First-principles data

compound  space group  method  remark  result  expt.
anglesite (PbSO4)  Pnma  a search for surface states (r²SCAN)  may differ on a face or cut of like energy  theoretical reach of empty surface states into the gap 0.00 eV; theoretical reach of filled surface states into the gap 0.00 eV; theoretical part of the gap that surface states fill 0.00 eV  -
Li₂IrGa  F-43m  DFT (r2SCAN)  -  formation energy -0.4 eV/atom  -
cubic perovskite BaMoO₃(2 1 1)  -  DFT (PBEsol)  -  work function 3.2 eV  -
NiAs-type PtPb  -  DFT (r2SCAN)  -  volume 22 Å³/atom  volume = 21.49 Å³/atom (diffraction)
MgSiAsP(1 1 0)  Cc  DFT (r2SCAN)  -  surface energy 1.0 J/m2  -
Hf₂ZrGaN  Cmcm  DFT (r2SCAN)  -  formation energy -1.2 eV/atom  -
La₂Pd₄GaGe₃(1 1 2)  P-4m2  DFT (r2SCAN)  -  work function 3.8 eV  -
Y2NiS  Cmcm  DFT (r2SCAN)  -  density 5.34 g/cm³; energy above competing phases 9 meV/atom; cohesive energy 5.28 eV/atom; states at Fermi level 0.66 per eV per atom  -